DFT results

formula  space group  system  lab value  functional  result
rock-salt cerium mononitride  -  -  cohesive energy = 293 kcal/mol (six-coordinate structure)  r²SCAN+rVV10  cohesive energy 6.32 eV per atom
K2Mn(SO4)2·2H2O  P-1, triclinic  -  -  PBE+U  computed band gap 4.5 eV
Rb3Nb2AsSe11  Cc, monoclinic  -  -  rVV10  lattice constant a 15.275 Å; lattice constant b 13.332 Å; lattice constant c 10.097 Å; cell angle β 100.04 degrees
Li2TiGeO5  P4/nmm, tetragonal  with r2SCAN cell and atomic positions  -  r²SCAN with independent particles and r²SCAN's gap  electronic permittivity 3.73
HgCdSBr  Cmmm, orthorhombic  -  -  HSE06+D3  formation energy -0.3 eV per atom
spinel zinc manganite  -  -  volume = 10.80 Å³/atom (diffraction)  vdW-DF-cx  volume 11 Å³ per atom
TbMnO3  Pnma  -  -  revPBE+D3  formation energy -2.6 eV per atom
PbB4O7  Pmn21  -  volume = 8.58 Å³/atom (293 K, diffraction)  PBE0  volume 9 Å³ per atom